Task: estimate the HSE06 result for caesium metaborate (Fd-3m).
Answer: theoretical smallest direct gap 7.86 eV, mass density 6.23 g cm⁻³ and energy relative to competing phases 595 meV atom⁻¹
In experiments on CsBO2 (cubic), the density is 3.7 g/cm³ (approximate).

Q: What does r²SCAN+rVV10 give for rhombohedral sodium azide?
A: The atomic volume is 14.0 Å3/atom.

Q: What does r2SCAN give for Rb3MgPd2F9 (rubidium magnesium palladium fluoride) (P4/mmm)?
A: The theoretical smallest direct gap is 2.10 eV.

Task: estimate the r²SCAN+rVV10 result for ThTeSe (R-3m).
Answer: atomic volume 34.6 Å3/atom

Task: estimate the r2SCAN result for behoite (beryllium dihydroxide).
Answer: atomic volume 7.4 Å3/atom
In experiments on it, the volume is 7.38 Å³/atom (diffraction).

Task: estimate the r²SCAN+rVV10 result for Cs2(N3)Br (I4/mmm).
Answer: theoretical band gap E_g 4.53 eV

Task: estimate the r2SCAN result for caesium dicyanamide (R3) (treated as non-magnetic).
Answer: G-modulus 31 GPa and modulus of elasticity 77 GPa

Task: estimate the r2SCAN result for CsRbNb2O6 (cesium rubidium niobium oxide) (C2/m).
Answer: G-modulus 18 GPa and modulus of elasticity 49 GPa